When tetragonal Sr₂Cu₂BiSb [P4̄m2, No. 115] is calculated with HISS+SOC, the calculated band-gap energy is 0.0 eV. When ilmenite lithium niobate (+2.25% [11̄00] uniaxial strain, lateral dimensions fixed) is calculated with RS-DDH, the calculated band-gap energy is 6.1 eV. As measured, unstrained LiNbO3 (R3c) has a band gap of 4.0 eV (approximate). We ran rVV10 on rhombohedral CH₆BF₄N₃ [R3m, No. 160] (at 2 GPa) and found that its calculated band-gap energy is 5.5 eV. Experimentally, CH6BF4N3 (R3m) at ambient pressure has an optical gap of 6.42 eV (UV transmission cut-off edge). We ran hybrid DFT (HSE06) on HfPbO4 [Cmmm] (on the lattice of HfSnO4) and found that its calculated band-gap energy is 3.3 eV. When tetragonal YCuCoGe₂ [I4̄m2, No. 119] is calculated with PBEsol+DMFT, the calculated band-gap energy is 0.0 eV. We ran HSE06@PBE on trigonal Ga₂AlP₃ [P3m1, No. 156] and found that its calculated band-gap energy is 2.2 eV. When tetragonal Ce₂Pt₄ZnSn₃ [P4̄m2, No. 115] (-2.25% (110) biaxial strain) is calculated with SOGGA11, the calculated band-gap energy is 0.0 eV. When trigonal AgSnSb [P3m1, No. 156] (+1% (0001) biaxial strain, out-of-plane dimension fixed) is calculated with HSE12s, the calculated band-gap energy is 0.0 eV. We ran DFT (r2SCAN) on orthorhombic Co₂BC₃ [Fmmm, No. 69] and found that its calculated band-gap energy is 0.0 eV. When orthorhombic Ti₃TaNb₂GeSi₂ [Ima2, No. 46] is calculated with v2-sregTM, the calculated band-gap energy is 0.0 eV. When tetragonal CO₂ (carbon dioxide) [P4₂/mnm, No. 136] (at 4 GPa) is calculated with r2SCAN+rVV10, the calculated band-gap energy is 7.3 eV. We ran DD-RSH-CAM on trigonal TlMgSbBr₆ [P312, No. 149] (at 1 GPa) and found that its calculated band-gap energy is 3.9 eV. We ran hybrid DFT (HSE06) on monoclinic Na₂ScPSe₂S₂ [P2/m, No. 10] and found that its calculated band-gap energy is 1.3 eV. When orthorhombic CdHg₃MgSe₅ [Imm2, No. 44] (at 1.5 GPa) is calculated with DFT (r2SCAN), the calculated band-gap energy is 0.3 eV. We ran GW (G0W0@HSE06) on tetragonal Li₂BaSiO₄ (lithium barium orthosilicate) [I4̄2m, No. 121] (+1% (100) biaxial strain) and found that its calculated band-gap energy is 7.4 eV. We ran hybrid DFT (HSE06) on cubic CoSi (cobalt monosilicide) [P2₁3, No. 198] (in the VSi lattice) and found that its calculated band-gap energy is 0.0 eV. When hexagonal La₆CuAuAl₆Si₄ [P6̄2m, No. 189] (+3% (0001) biaxial strain) is calculated with DFT (PBEsol), the calculated band-gap energy is 0.0 eV. When tetragonal TaV₂Ge₂ [P4/mbm, No. 127] is calculated with PBEsol+DMFT, the calculated band-gap energy is 0.0 eV. We ran DFT (LDA) on LiMgRh8Zn2Ga4 [I4/mmm] and found that its calculated band-gap energy is 0.0 eV. We ran hybrid DFT (HSE06) on monoclinic Ti₂IrAl₅ [C2/m, No. 12] and found that its calculated band-gap energy is 0.0 eV. When triclinic C₁₇H₁₀FN₃O₂ [P1̄, No. 2] (at 3 GPa) is calculated with DFT (LDA), the calculated band-gap energy is 2.1 eV. We ran hybrid DFT (HSE06) on Zr3NbAl2C2 [P3m1] (on the lattice of Zr3NbIn2C2) and found that its calculated band-gap energy is 0.0 eV. When hexagonal C40 titanium disilicide (ε_[11̄00] = +1%, uniaxial) is calculated with HSEsol, the calculated band-gap energy is 0.0 eV. Experiment gives unstrained TiSi2 (face-centred orthorhombic, Fddd) a band gap of 0 eV (a metal, no gap). When orthorhombic AgZn₅ [Cmmm, No. 65] (ε_[010] = -2.25%, uniaxial) is calculated with r2SCAN+rVV10, the calculated band-gap energy is 0.0 eV.